First-principles data

VF5 (P21, monoclinic), non-spin-polarized; r2SCAN+U+rVV10; mean atomic volume 13.6 Å³ per atom; vs experiment: VF5 (Pnma): volume = 14.16 Å³/atom (diffraction)
SiO (C2, monoclinic); r2SCAN meta-GGA; mean atomic volume 15.0 Å³ per atom
Ni6GeSi (P4/mmm); r2SCAN meta-GGA; mean atomic volume 10.7 Å³ per atom
Mn3Ru3Sn2Ge (P-62m); r2SCAN meta-GGA; site magnetic moment (max.) 3.91 μ_B; spontaneous magnetization 1.05 T; modulus of the electron spin polarization P(EF) 35 %; energetic preference for ferromagnetism over the lowest-lying alternative ordering 64 meV per magnetic atom
Fe2TaTi (Fm-3m, cubic); r2SCAN meta-GGA; formation energy per atom -0.14 eV/atom
ReTe2Cl12(112) surface (P-1, triclinic); r2SCAN+rVV10; surface energy 0.17 J m⁻²
Ta2In2O5 (Amm2, orthorhombic); r2SCAN meta-GGA; density ρ 7.42 g cm⁻³; formation energy ΔEcp relative to the most competing phases 35 meV per atom; cohesive energy of the solid 6.25 eV/atom; density of states at the Fermi level 0.11 per eV per atom
V3Nb2Ge (R-3m, rhombohedral); DFT (PBEsol); mean atomic volume 14.6 Å³ per atom
K2CoSe2O6 (C2/m, monoclinic); r2SCAN+U; mean atomic volume 17.0 Å³ per atom
In2SiTe5 (P-3m1, trigonal); r2SCAN+rVV10; mean atomic volume 32.4 Å³ per atom
TiCrSr2O6 (Cmmm, orthorhombic); r2SCAN+U; net magnetic moment μ 0.00 μB/atom
V2AgAl (P4/nmm); r2SCAN meta-GGA; site magnetic moment (max.) 2.05 μ_B
ZrHfO2(10-12) surface (P-6, hexagonal); r2SCAN meta-GGA; surface energy 1.66 J m⁻²
Cu9Pb2O8 (P-1, triclinic); r2SCAN+U+rVV10; density ρ 6.81 g cm⁻³; density of states at the Fermi level 0.129 per eV per atom
low-temperature Al11Mn4(10-1) surface; r2SCAN meta-GGA; WF 4.02 eV
Sn2GeO4 (Pc, monoclinic); r2SCAN+rVV10; mean atomic volume 15.2 Å³ per atom